GGA-PBEsol run on CuScF4 [Cmmm], at 1 GPa finished: volume = 13.1 A^3/atom
LDA run on Ga5InAs3Sb3 [Cm, no. 8] finished: volume = 25.8 A^3/atom
GGA-PBEsol run on NaCsSe [P4/nmm, no. 129] finished: volume = 32.6 A^3/atom [observed: volume = 33.56 Å³/atom (diffraction)]
r²SCAN run on SiO2 [P6222], +1% uniaxial strain along [0001] finished: volume = 13.7 A^3/atom [observed: unstrained SiO2 (P6222): volume = 13.23 Å³/atom (diffraction)]
GGA-PBE run on ZnSiO3 [R32], +1% biaxial strain in the (0001) plane finished: volume = 9.3 A^3/atom [observed: unstrained ZnSiO3 (C2/c): volume = 11.05 Å³/atom (diffraction)]
PET-OMAD-S (machine-learned potential) run on AlCuTi2 [P4/mmm, no. 123] finished: volume = 14.7 A^3/atom
GGA-PBEsol run on CdK4AsP [R3m, no. 160] finished: volume = 36.2 A^3/atom
CHGNet 0.3.0 (machine-learned potential) run on LuIn3 [Pm-3m], -2.4% biaxial strain in the (001) plane finished: volume = 24.4 A^3/atom [observed: unstrained LuIn3 (Pm-3m): volume = 23.59 Å³/atom (diffraction)]
SevenNet-l3i5 (machine-learned potential) run on Sn3Mg2O8 [P63mc, no. 186] finished: volume = 12.6 A^3/atom
GGA-PBE run on Ag3Zn3Ge2 [Pmm2] finished: volume = 17.2 A^3/atom
r²SCAN run on SnCuInAg [Pmn21, no. 31] finished: volume = 20.5 A^3/atom
GGA-PBEsol run on rock-salt ZnTe [Fm-3m, no. 225] finished: volume = 22.5 A^3/atom [observed: ZnTe (F-43m): volume = 28.22 Å³/atom (diffraction)]